At the HSE06+D3 level, BaTe₂O₆ in Cmcm shows a calculated direct band gap of 4.19 eV, a calculated energy gap including spin-orbit interaction of 3.51 eV, a density ρ of 6.34 g/cc and an energy relative to competing phases of -15 meV/atom. At the r2SCAN level, BaFeF₄ in Cmc2₁ shows a bulk modulus K of 59 GPa. According to r2SCAN, hollandite KTi₆O₁₂ (remark: the magnetic order is undecided) has a largest site-resolved magnetic moment of 0.13 μB, a volume magnetization μ_0M of 0.05 T and an unsigned degree of spin polarisation at E_F of 97 %. At the r2SCAN level, a dilute Hg solute in Ru3Si in P4/mmm shows an E_sol(Hg) of 1.13 eV, a Hg dissolution enthalpy under solute-saturated conditions of 1.13 eV and a ΔV_rel(Hg) of 6.5 Å³. At the r²SCAN+D4 level, As2SeS2 in P21/c shows a calculated offset of the lowest direct gap above the band gap E_g in a free-standing single layer of 0.03 eV, a monolayer ionization potential of 5.87 eV, a ΔE_vac across an isolated layer of 0.00 eV, a calculated bandgap difference ΔE_g (isolated layer minus bulk crystal) of 1.05 eV and an isolated-layer net areal moment density m/A of 0 μB per nm². At the r2SCAN level, a neutral Ta vacancy in TaFeSi2 in Immm (Ta-rich) shows a formation enthalpy of 2.34 eV. At the HSE06 level, Mg₂CdO₃ in P3̄m1 shows a mean atomic volume of 10.5 Å³ per atom. As measured, SbTe2F6 (P-1) has a volume of 19.62 Å³/atom (diffraction). At the r²SCAN+rVV10 level, SbTe₂F₆ in P1̄ shows a mean atomic volume of 18.5 Å³ per atom. According to a search for surface states (r²SCAN), Tl₂Cu₂Hf₃Se₈ in C2/m (remark: a narrow gap among heavy atoms, without spin-orbit coupling) has a calculated band gap narrowing due to unoccupied surface states of 0.00 eV, a calculated band gap narrowing due to occupied surface states of 0.00 eV and a calculated part of the energy gap E_g taken up by surface states of 0.00 eV. At the r²SCAN+rVV10 level, NbSe₂Br₂ in P1̄ shows an enthalpy of formation of -0.90 eV atom⁻¹. At the HSE06+D3 level, CuGa3As2Se2 in P-4m2 shows a calculated E_gap of 1.16 eV. According to HSE06, ZnWO₄ in P2/c has a calculated direct band gap of 4.43 eV and a calculated energy gap including spin-orbit interaction of 4.39 eV.